Calculated properties

Calculations on C8H24Cl2N2O in C2/c, no. 15 with r2SCAN+rVV10 yield a calculated direct band gap deformation potential ∂Eg,dir/∂ln V of -3.24 eV and a bulk modulus B of 14.0 GPa.
Calculations on terbium oxide telluride in I4/mmm, no. 139 with r2SCAN yield an atomic volume of 19.3 A^3/atom. Experimentally, it has a volume of 19.32 Å³/atom (diffraction).